Simulation summary

calcium copper zinc phosphide (Ca2CuZn2P3) (P63/mmc) by DD-RSH-CAM with spin-orbit coupling => calculated VBM–CBM gap 0.93 eV
Tm-Hf-Ni compound TmHf4Ni5 (Cmmm) by r2SCAN => mass per unit volume 11.99 g/cm3, ΔE vs. competing phases 67 meV atom⁻¹, total DOS at the Fermi energy 0.43 per eV per atom
copper tantalum niobium selenide (CuTa2NbSe6) (P6322), no spin by r²SCAN+rVV10 => mass per unit volume 8.23 g/cm3, cohesive energy 5.23 eV per atom, total DOS at the Fermi energy 0.57 per eV per atom
zirconium diiodide (ZrI2) (R-3) by r²SCAN+D3 => mean atomic volume 34.3 A^3/atom; vs lab value: ZrI2 (P21/m): volume = 31.61 Å³/atom (diffraction)
LiLuF4 (I41/a) by an optimally tuned hybrid (PBE-based) => optimally tuned αSR 45.0 %, spread of the WF selected for tuning 0.58 Å²
lithium copper selenide (Li4Cu2Se3) (I4/mmm) by r²SCANh => mean atomic volume 16.9 A^3/atom
RbAlF4 (P-62m) by r²SCAN+rVV10 => magnetic moment per atom 0.00 μB/atom
barium strontium copper oxide (Ba3SrCuO5) (Imm2) by r2SCAN => formation enthalpy -2.43 eV per atom
L12 Mg3In by the RPA on formation and cohesion (on PBEsol's orbitals) => RPA atomization energy per atom 1.71 eV per atom
KSmGeSe4 (P21) by PBE => mass per unit volume 4.50 g/cm3, ΔE vs. competing phases -14 meV atom⁻¹; vs lab value: KSmGeSe4 (monoclinic): density = 4.76 g/cm³ (X-ray density)
vanadium cobalt boride (VCo2B4) (P42/mmc) by r2SCAN => magnetic moment per atom 0.00 μB/atom
sodium lutetium bromide (Na3LuBr6) (P21/c) by HSE06 => calculated VBM–CBM gap 5.55 eV